DFT (PBEsol) gives AgHg2GaS4 (Pmn21, No. 31) a V/N of 23.4 Å³/atom.
PET-OMAD-S+D3(BJ) (machine-learned potential) predicts that WSSe (P-6m2, No. 187) (at a pressure of 3 GPa) has a V/N of 17.0 Å³/atom.
PET-OMat-S (machine-learned potential) predicts that FeCo2NiB4 (Amm2) (+1.2% uniaxial strain along [001]) has a V/N of 7.9 Å³/atom.
DFT-LDA gives AlB2-type HfB2 (P6/mmm, No. 191) (+0.8% strain applied along the [0001] axis) a V/N of 9.6 Å³/atom. As measured, unstrained HfB2 (P6/mmm) has a volume of 9.90 Å³/atom (diffraction).